Benchmark for CaCuAs (P63/mmc)

Lattice constant a: calculated: GGA-PBEsol 4.137 Å; r²SCAN 4.157 Å | lab: 4.184 Å (X-ray diffraction); 4.188 Å (powder XRD)
Lattice constant c: calculated: GGA-PBEsol 7.846 Å; r²SCAN 7.95 Å | lab: 7.872 Å (powder XRD); 7.868 Å (X-ray diffraction)